Calculated properties

PET-OMat-S+D3(BJ) (machine-learned potential) gives trigonal ZrSSe [No. 156] an elastic constant C44 of 15.20 GPa.
PBE+D3(BJ) gives trigonal SnZrS4 [No. 164] an elastic constant C33 of 37.23 GPa and an elastic constant C44 of 11.11 GPa.
DFT-PBEsol predicts that orthorhombic Ti2ZrBa3O9 [No. 35] (-0.8% (100) biaxial strain) has an electron effective mass of 0.61 m_e.
DFT (r2SCAN) predicts that trigonal FeLiK2F6 [No. 164] has a magnetic moment of 0.50 μB/atom.
PET-OMAD-S (machine-learned potential) predicts that rhombohedral Al7P4As3 [No. 160] (R3m ordering, 29% unlike pairs) has a volume of 21.5 Å³/atom.
DFT-PBE gives cubic Cr4FeZnS8 [No. 216] (remark: not the ground state) a volume of 18.1 Å³/atom.
PET-MAD-S 1.6+D3(BJ) (machine-learned potential) predicts that ilmenite-type TaLiO3 [No. 148] has a volume of 10.9 Å³/atom. As measured, TaLiO3 (R3c) has a volume of 10.56 Å³/atom (diffraction).
DFT-PBEsol gives Ti3ZrN2 [Amm2] (at 15 GPa) a volume of 12.2 Å³/atom.